Simulation summary

1. L10 PtZn, +2% (001) biaxial strain, out-of-plane dimension fixed: PET-OMat-S (machine-learned potential) lowest optical phonon at the zone centre (negative if imaginary) 137.1 cm⁻¹
2. trigonal PbCaSb4O12 in #162, -2% [1-100] uniaxial strain: PET-MAD-S 1.6 (machine-learned potential) volume 14 Å³/atom
3. trigonal TaWMoP3 in #156, +4.5% [0001] uniaxial strain: rSCAN (remark: doubtful: the k-mesh, or the interpolation on it, may be too coarse) density of states within about 0.2 eV of the Fermi level 0.416 states/eV per atom
4. monoclinic WMoSe4 in #11, [100] axis strained by +2.4%, remaining dimensions unchanged: PBE+D3(BJ) computed band gap 0.0 eV; vs lab value: Mo0.5W0.5Se2 (monolayer, P63/mmc): optical gap = 1.57 eV (monolayer, 300 K, photoluminescence)
5. trigonal TaNbCN in #156, +1% [1-100] uniaxial strain: DFT (r2SCAN) density of states within about 0.2 eV of the Fermi level 0.510 states/eV per atom, mean Fermi velocity 3.767 10⁵ m/s
6. Sr3Nb2SnO9 in P-3m1: SevenNet-l3i5 (machine-learned potential) volume 14 Å³/atom
7. rhombohedral HfTa2Nb2C5 in #160: AM05 (remark: doubtful: it includes the strain energy of another functional's geometry) formation energy -0.7 eV/atom
8. rhombohedral ScBiAl2O6 in #155: DFT (PBE) formation energy -2.5 eV/atom
9. monoclinic RuCo5 in #12, (100) in-plane biaxial strain of -3%: DFT (PBEsol) (remark: doubtful) energy relative to the unstrained cell 35.83 meV/atom
10. tetragonal TlLaTa2O7 in #123: SevenNet-l3i5 (machine-learned potential) formation energy -2.8 eV/atom
11. CuIn2Al3O8 in Cm, -0.8% biaxial strain in the (001) plane: MACE-MPA-0 (machine-learned potential) volume 11 Å³/atom
12. rhombohedral Hf2Zr3O10 in #166, (11-20) in-plane biaxial strain of -1.5%: DFT (PBE) computed smallest direct gap 3.624 eV